{"compound": "NaSr2LaTi4O12", "space_group": "P-42m", "system": "-1.6% biaxial strain in the (001) plane", "method": "revPBE+U", "volume [Å³/atom]": 12.1}
{"compound": "KBaI3", "space_group": "Pnma, orthorhombic", "method": "r2SCAN", "volume [Å³/atom]": 49.8}
{"compound": "Ga5B2N7", "space_group": "R3m, rhombohedral", "method": "PBEsol", "volume [Å³/atom]": 9.8}
{"compound": "face-centered cubic Ru", "system": "pressurized to 4 GPa", "method": "EAM (force field)", "volume [Å³/atom]": 14.1, "lab value": "Ru (P63/mmc) at ambient pressure: volume 13.55 Å³/atom (diffraction)"}
{"compound": "Pt6GeSi2", "space_group": "P-6", "system": "-1.5% biaxial strain in the (0001) plane", "method": "PBEsol", "volume [Å³/atom]": 14.5}
{"compound": "Sr2TiHfO6", "space_group": "Amm2, orthorhombic", "method": "PBE", "volume [Å³/atom]": 13.4}
{"compound": "GdNi2", "space_group": "Fd-3m, cubic", "method": "PET-OMat-S (machine-learned potential)", "volume [Å³/atom]": 15.4}
{"compound": "PbCdSSe", "space_group": "R3m, rhombohedral", "system": "uniaxially strained by +2% along [0001]", "method": "PBEsol", "volume [Å³/atom]": 24.0}
{"compound": "TlBiSe2", "space_group": "R-3m, rhombohedral", "method": "revPBE", "volume [Å³/atom]": 31.9}
{"compound": "SrSn6N8", "space_group": "Imm2, orthorhombic", "method": "r2SCAN", "volume [Å³/atom]": 18.6}
{"compound": "ZrNbH4", "space_group": "R-3m", "method": "PBEsol", "volume [Å³/atom]": 8.3}
{"compound": "LaAg2Al3", "space_group": "P6/mmm, hexagonal", "method": "r2SCAN", "volume [Å³/atom]": 19.8}